Simulation summary

Calculations on SrRuS₃ in Imma with PBE+rVV10L yield a net moment of 0.35 μB/atom.

Calculations on BaFeV₂O₇ in Pmn2₁ with r2SCAN meta-GGA yield a net moment of 0.55 μB/atom.

With WC, we obtain for Bi2FeAlO6 in C2/m (remark: doubtful) a net moment of 0.25 μB/atom.

Calculations on EuSc₂PdSi₃ in Pnma with PBE+U yield a net moment of 1.02 μB/atom.

Calculations on NbMnB₄ in Pmmm (-3% [010] uniaxial strain) with GGA-PBEsol yield a net moment of 0.00 μB/atom.

Calculations on NaCrSiO4 in P213 with r2SCAN meta-GGA yield a net moment of 0.43 μB/atom.

Calculations on Pb2NbRuO6 in P4/mmm with GGA-PBE yield a net moment of 0.11 μB/atom.

Calculations on Co₂Ag₂AlAs in P3m1 (+4.5% strain along the [0001] axis, no transverse cell relaxation) with optB86b-vdW (remark: doubtful) yield a net moment of 0.00 μB/atom.

With GGA-PBEsol, we obtain for CeAgCuGe₂ in I4̄m2 ((001) plane strained biaxially by -0.5%) a net moment of 0.15 μB/atom.

Calculations on ilmenite TiNiO3 in R-3 with GGA-PBEsol yield a net moment of 0.40 μB/atom. In experiments on it, the saturation moment per atom is 0.446 μB (in a saturating field, 1.5 K, pulsed-field magnetisation).

Calculations on VNbO₄ in Cmmm with GGA-PBE yield a net moment of 0.32 μB/atom.

With PBE+U, we obtain for Lu₂Cr₂O₇ in I4₁/amd a net moment of 0.00 μB/atom.

With DFT-LDA, we obtain for hcp nickel (+0.8% [11̄00] uniaxial strain) a net moment of 0.65 μB/atom. As measured, unstrained Ni (Fm-3m) has a saturation moment per atom of 0.6 μB (bulk).

Calculations on MnPbSTe in R3m with GGA-PBEsol (remark: not the ground state) yield a net moment of 1.25 μB/atom.

Calculations on Cr6Fe11C5 in C2/m with GGA-PBE yield a net moment of 0.10 μB/atom.

Calculations on K2Mn6O13 in C2/m with r2SCAN meta-GGA yield a net moment of 0.86 μB/atom.